First-principles data

MACE-MPA-0 (machine-learned potential) run on CaHfPd7Hg3 [Pm] (remark: without LO-TO splitting) finished: ω_max(Γ) = 215 cm^-1
PET-MAD-S 1.6 (machine-learned potential) run on GaAl2SbAs2 [P3m1, trigonal] (remark: without LO-TO splitting) finished: ω_max(Γ) = 368 cm^-1
PBE+D3(BJ) run on WMoS2Se2 [P-6m2, hexagonal], at 6 GPa (remark: without LO-TO splitting) finished: ω_max(Γ) = 469 cm^-1
r2SCAN run on TiBi [P63/mmc, hexagonal] (remark: without LO-TO splitting) finished: ω_max(Γ) = 221 cm^-1
PBEsol run on Cd2Hg2S3Se [P3m1, trigonal] (remark: without LO-TO splitting) finished: ω_max(Γ) = 286 cm^-1
PET-MAD-S 1.6 (machine-learned potential) run on WSSe, nanosheet (remark: without LO-TO splitting) finished: ω_max(Γ) = 405 cm^-1
Stillinger-Weber (force field) run on HgZnSeTe [R3m] (remark: without LO-TO splitting) finished: ω_max(Γ) = 291 cm^-1
SevenNet-l3i5 (machine-learned potential) run on ZrSiO4 [Cmmm] (remark: without LO-TO splitting) finished: ω_max(Γ) = 791 cm^-1 [experiment: ZrSiO4 (zircon, tetragonal, I41/amd): highest zone-centre phonon = 1008 cm⁻¹ (Raman spectroscopy)]
PET-OMat-S (machine-learned potential) run on WS2, sheet, on the lattice of WSe2 (remark: without LO-TO splitting) finished: ω_max(Γ) = 406 cm^-1
PBEsol run on Sr2CdFeO4 [I4/mmm, tetragonal] (remark: without LO-TO splitting) finished: ω_max(Γ) = 526 cm^-1
MACE-MPA-0 (machine-learned potential) run on rock-salt HfC [Fm-3m], -1% uniaxial strain along [001] (remark: without LO-TO splitting) finished: ω_max(Γ) = 415 cm^-1
PBE run on Y2O3 [R-3c, rhombohedral], +1.5% biaxial strain in the (0001) plane (remark: without LO-TO splitting) finished: ω_max(Γ) = 548 cm^-1 [experiment: unstrained Y2O3 (Ia-3): highest zone-centre phonon = 592 cm⁻¹ (powder, Raman)]
PET-OMat-S+D3(BJ) (machine-learned potential) run on HgZnS2 [P3m1] (remark: without LO-TO splitting) finished: ω_max(Γ) = 327 cm^-1
PBEsol run on Na2MgF4 [I4/mmm, tetragonal] (remark: without LO-TO splitting) finished: ω_max(Γ) = 586 cm^-1
PBEsol run on SiGe3C4 [P-43m, cubic], +2% uniaxial strain along [001], other dimensions held (remark: without LO-TO splitting) finished: ω_max(Γ) = 760 cm^-1
PET-MAD-S 1.6 (machine-learned potential) run on CoAgZn2 [P4/mmm, tetragonal], +1% biaxial strain in the (001) plane, other dimensions held (remark: without LO-TO splitting) finished: ω_max(Γ) = 231 cm^-1
PBE run on B20 RuSi (remark: without LO-TO splitting) finished: ω_max(Γ) = 434 cm^-1
MACE-MPA-0 (machine-learned potential) run on Sc2Ru3Ni3C2 [P-4m2] (remark: without LO-TO splitting) finished: ω_max(Γ) = 556 cm^-1
r2SCAN run on TiO2 [P42/nmc], on the lattice of HfO2 (remark: without LO-TO splitting) finished: ω_max(Γ) = 589 cm^-1 [experiment: unstrained TiO2 (P42/mnm): highest zone-centre phonon = 828 cm⁻¹ (300 K, polarised Raman)]
MACE-MPA-0 (machine-learned potential) run on HfW2TiSi8 [Amm2, orthorhombic] (remark: doubtful: it relaxed to a cell whose proportions differ from the given one's by over 8%; without LO-TO splitting) finished: ω_max(Γ) = 443 cm^-1
CHGNet 0.3.0 (machine-learned potential) run on Ge [P43212], +1.2% uniaxial strain along [110] (remark: doubtful: it relaxed to a cell whose proportions differ from the given one's by over 8%; without LO-TO splitting) finished: ω_max(Γ) = 166 cm^-1 [experiment: Ge (Fd-3m): highest zone-centre phonon = 300 cm⁻¹ (at room temperature, by Raman spectroscopy, on intrinsic Ge)]
PET-OMat-S (machine-learned potential) run on RuNiCo3 [I4mm, tetragonal] (remark: without LO-TO splitting) finished: ω_max(Γ) = 238 cm^-1
MACE-MPA-0 (machine-learned potential) run on Si3Sb4 [Fd-3m, cubic] (remark: without LO-TO splitting) finished: ω_max(Γ) = 286 cm^-1
MACE-MPA-0 (machine-learned potential) run on InSn [P63/mmc, hexagonal], -1% biaxial strain in the (11-20) plane (remark: without LO-TO splitting) finished: ω_max(Γ) = 118 cm^-1